Formula	Symmetry	System	Method	E_vac − EF [eV]	lab value
V₂InN	P6₃/mmc	(101̄0)-oriented surface	r²SCAN	3.86	-
Ti₃Fe₂Si₃	P6₃/mcm	(112̄0)-oriented surface	r²SCAN	4.70	-
Pt4Cu3Sb	I4/mmm	(114) surface	r²SCAN	5.00	-
1T-TaS2	P-3m1	(0001) surface	vdW-DF-cx	5.24	TaS2 (P-3m1): work function = 5.2 eV
TaNb₂B₄	Immm	(015)-oriented surface	GGA-PBEsol	4.54	-
Ca₅Bi₃O	P6₃/mcm	(112̄2)-oriented surface	r²SCAN	3.63	-
Zr₂Nb₂Rh	I4/mmm	(112)-oriented surface	r²SCAN	3.93	-
Ni₅O₄(AsO₄)₂	C2/m	(010)-oriented surface	r²SCAN	4.84	-
Hf₂CoIn	Fm3̄m	(110)-oriented surface	r2SCAN+rVV10	4.36	-
Hf₅ZrC₄	C2/m	(112̄)-oriented surface	r²SCAN	3.54	-
Sr7Bi3O2	I4/mmm	(110) surface	r2SCAN+rVV10	2.50	-
PdIn	Pm-3m	(211) surface	r²SCAN	4.49	-